DFT results

Crystal; Symmetry; Functional; Result; experiment
Mn3Pd4Sn; I4/mmm; r2SCAN; "largest atom-resolved magnetic moment 4.21 μB; saturation magnetic polarisation J_s 0.00 T; magnitude of the spin polarization at the Fermi level 0.0 %; energy advantage of parallel spin alignment over the best alternative arrangement -23 meV per magnetic atom"; -
germanium(II) fluoride; P2_12_12_1; r²SCAN+rVV10; V/N 15.2 Å3/atom; volume 16.73 Å³/atom (diffraction)
LaAsS; Pnma; r2SCAN; V/N 24.3 Å3/atom; -
CaYO2(NO2); Cm; HSE06; V/N 13.9 Å3/atom; -
MnCoSb; R-3m; r2SCAN; formation enthalpy -0.16 eV per atom; -
NaAg(CN)2; P63/mmc; r2SCAN; magnetization M 0.00 Bohr magnetons per atom; -
OsBe5; F-43m; r2SCAN; V/N 8.8 Å3/atom; -
pseudobrookite-type cobalt dititanate; -; PBE; V/N 11.6 Å3/atom; -
Rb3CrO4; P21; r²SCAN+U; "ρ 3.87 g/cm3; formation energy ΔE_cp relative to the most competing phases 16 meV atom⁻¹"; -
Ti3Ir3Al2; P6_3/mcm; a learned potential, which relaxed it where DFT didn't; "volume after relaxation with a machine-learning potential only 15.17 Å3/atom; ML-potential formation energy at its own relaxed geometry -0.755 eV per atom; energy above hull after MLIP-only relaxation 143 meV atom⁻¹"; -
SrCa2Bi2; P-3m1; PBE; formation enthalpy -0.90 eV per atom; -
Ba2MnBi2; Ibam; r2SCAN; magnetization M 0.00 Bohr magnetons per atom; -
Rb2NaBiBr6; Fm-3m; r²SCAN+rVV10; V/N 35.8 Å3/atom; -
UBe2C2; P-3m1; r2SCAN; V/N 10.3 Å3/atom; -
Ba2CuF6; Cmce; HSE06; theoretical E_g 4.62 eV; -
Na2CdO2; I4_1/acd; r2SCAN; V/N 14.2 Å3/atom; -